First-principles data

We ran r²SCAN+U on Fe11 Na1 O16 [#5] and found that its density is 4.83 g/cm³ and its energy above competing phases is 26 meV/atom.
When FeAl2O4 (ferrous aluminate) [#141] is calculated with r²SCAN+U, the largest atomic moment is 3.32 μB, the magnetisation is 0.00 T and the lead of parallel spins over the best other order is -15 meV per magnetic atom.
We ran DFT (r2SCAN) on CsAlTi2O6 [Immm] and found that its volume is 14.2 Å³ per atom.
We ran DD-r²SCANH with spin-orbit coupling on Rb(HF)F·H2O [#7] and found that its calculated band gap is 11.27 eV.
When Cl3 Fe1 Li1 [#38] is calculated with r²SCAN+rVV10, the calculated least direct gap is 0.87 eV.
When CsYTe4 [P4/nbm] is calculated with r²SCAN+rVV10, the density is 5.50 g/cm³, the energy above competing phases is -14 meV/atom and the cohesive energy is 3.66 eV/atom.
We ran DFT-PBE on RbNaLi3Br5 [P21] and found that its density is 2.79 g/cm³, its energy above competing phases is 27 meV/atom and its cohesive energy is 2.95 eV/atom.
We ran r²SCAN+D4 with independent particles and HSE06's gap, where absorption reaches 1 per μm on Al1 Bi2 Br5 Te2 [#2] (gap: HSE06, wavelength: 589, thickness: 500) (remark: by direct transitions alone, 0.57 eV above the indirect gap) and found that its photon energy at which absorption reaches 1 per μm is 2.04 eV.
Experimentally, ZrO2 (monoclinic, P21/c) has a smallest direct gap of 5.3 eV (electron energy loss spectroscopy). We ran hybrid DFT (HSE06) on orthorhombic-I zirconium oxide [#61] and found that its calculated least direct gap is 5.52 eV.
When Cl1 Li2 N3 [#31] is calculated with DFT-PBE, the shear modulus is 5.9 GPa and the Young's modulus is 16 GPa.
We ran GW (G₀W₀@r²SCAN) on Be1 S2 Zn1 [#8] (start: r²SCAN) and found that its calculated band gap is 5.11 eV.
When Ca2 Ge2 Mn1 Ru1 [#115] is calculated with DFT (r2SCAN), the formation energy is -0.55 eV per atom.